LAK gives a neutral tellurium-site vacancy (site 5 of 6) in a sheet of Bi2InSbTe6 (calculated in a cell of 20 atoms) (remark: doubtful) an ionization potential of 4.64 eV.
PBE+D3(BJ) gives bromine at the selenium position in Sc2CuS3Se (P-6m2) (substituted fraction x = 1/4) a substitution energy of 0.41 eV.
PBE gives InGaAl6B4As12 (P1) a hole mass (harmonic mean over directions) of 0.167 m_e and an energy of mixing from GaAl3B2As6 and InAl3B2As6 in the Cm structure of 1.126 meV/atom.
PBEsol gives NbWMo (Fmm2) a calculated band gap of 0.00 eV.
PBEsol gives a substitutional silicon atom in a sheet of C (substituted fraction x = 1/32) (remark: doubtful) an electron affinity of 4.40 eV.
PBEsol predicts that the (11-20) Cd2NF surface (R-3m) (thickness t = 6.9 Å) has a mean distance to the nearest neighbour of 2.253 Å, a distance between the film's outermost nuclei of 5.072 Å and a shortest distance between two atoms of 2.167 Å.
HSE06@PBE gives the (010) RbAlO2 surface (Pna2_1) (thickness t = 11.9 Å) an ionization potential of 5.83 eV.
PBEsol gives the (100) t-ZrO2 surface (thickness t = 5.4 Å) an ionization potential of 4.75 eV.
HSE06@PBE predicts that the (001) surface of diamond cubic Si (Fd-3m) (16.3 Å film, hydrogen-capped) has a calculated band gap of 1.52 eV. In the lab, bulk Si (diamond structure, Fd-3m) shows a band gap of 1.12 eV.
r2SCAN gives the (10-10) HfTa2C3 surface (P-3m1) (thickness t = 8.3 Å) a work function of 4.56 eV.
PBE gives the (010) surface of Ca2PtZn (Amm2) (6.3 Å film) a surface energy of 0.73 J/m².
PBE+D3(BJ) predicts that a neutral interstitial lithium atom in SnSi5C6 (P3m1) (48-atom supercell, referenced to the pure elements) (remark: doubtful: it includes the strain energy of another functional's geometry) has a defect formation energy of 2.59 eV.
PBE predicts that WSiC2 (P6_3mc) has an elastic constant C33 of 455.4 GPa and an elastic constant C44 of 58.79 GPa.
LDA predicts that the (001) surface of MgO (Fm-3m) (17.0 Å film) has a surface energy of 1.17 J/m². As measured, the (001) surface of MgO (Fm-3m) has a surface energy of 1.15 J/m² (rock-salt, (001) face).
LDA gives a sheet of r-BN (R3m) (3 layers) a calculated smallest direct gap of 4.223 eV. When BN (hexagonal (layered), P63/mmc) is measured, the smallest direct gap is 6.42 eV (film, 300 K, photocurrent excitation spectroscopy).
HSE06 gives the (100) surface of HfTiO4 (I-4m2) (5.8 Å film) a calculated band gap of 4.13 eV. As measured, HfTiO4 (orthorhombic, Pbcn) has an optical gap of 3.42 eV (film, annealed, indirect allowed transition, XPS Hf:Ti 0.38:0.62, optical absorption).